First-principles data

When Y4HfZrSi2O14 [Cm] is calculated with MACE-MPA-0 (machine-learned potential), the shear modulus (Hill average) is 36.84 GPa, the Young's modulus (Hill average) is 98.77 GPa, the highest zone-centre vibration of the computed cell is 903.6 cm⁻¹ and the energy of mixing from Y2HfSiO7 and Y2ZrSiO7 in the Cm structure is 0.083 meV/atom. We ran SevenNet-l3i5 (machine-learned potential) on the (10-10) surface of wurtzite InSb [P63mc] (4.1 Å film) and found that its surface energy is 0.26 J/m2. When a bismuth-for-titanium substitution in a sheet of titanium diselenide (TiSe2) (25% Bi doping) is calculated with optB88-vdW, the work function is 5.82 eV. When a (11-20)-oriented ordered In0.5Ga0.5Sb surface [P3m1] (slab thickness = 11.1 Å) is calculated with PBEsol, the computed band gap is 0.78 eV. As measured, bulk In0.5Ga0.5Sb (alloy, F-43m) has a band gap of 0.43 eV. When antiperovskite Gd3AlC is calculated with LAK, the net moment is 4.24 μB/atom. When a neutral missing oxygen atom (site 7 of 8) in Al2TaVO8 [Cm] (36-atom host supercell) is calculated with PBEsol (remark: doubtful), the largest spin moment on one atom is 0.859 μB. We ran LDA on ordered W0.5Mo0.5S2 [C2/m] and found that its computed band gap is 0.74 eV. When W0.5Mo0.5S2 (alloy, P63/mmc) is measured, the band gap is 1.4 eV (photoluminescence at ambient conditions). We ran SevenNet-0 (machine-learned potential) on Al substituting for Ga (site 2 of 4) in InGa4Sb5 [Cm] (1 in 12) and found that its substitution energy is -0.12 eV. We ran SevenNet-l3i5 (machine-learned potential) on arsenopyrite (iron arsenic sulfide) and found that its volume is 14.5 Å³/atom. When it is measured, the volume is 14.62 Å³/atom (diffraction). We ran PBEsol on the (11-20) surface of Sn2CGe [P3m1] (7.9 Å film) (remark: doubtful: it includes the strain energy of another functional's geometry) and found that its surface energy is 0.54 J/m2. When a free-standing 2D crystal of Sb2SeTe2 [R3m] (2 layers thick) is calculated with vdW-DF-cx (remark: doubtful), the electron affinity is 5.02 eV. We ran PET-MAD-S 1.6 (machine-learned potential) on GaAlO3 [R-3] and found that its volume is 9.1 Å³/atom. We ran SevenNet-l3i5 (machine-learned potential) on a neutral P-on-S antisite (site 3 of 4) in KCrP2S7 [C2] (33-atom cell, from the pure elements) and found that its defect formation energy is 1.32 eV. We ran LDA on MnP2GeSe6 [C2] (remark: doubtful: it includes the strain energy of another functional's geometry) and found that its energy of formation is -0.12 eV/atom. We ran LDA on dhcp cobalt and found that its net moment is 1.54 μB/atom. Measurements on Co (close-packed cubic, Fm-3m) find a saturation moment per atom of 1.7 μB. We ran PBEsol on a (100)-oriented ordered Zr0.5Ti0.5Si surface [Pmn21] (slab thickness = 7.4 Å) and found that its density of states within about 0.2 eV of the Fermi level is 0.609 states/eV per atom.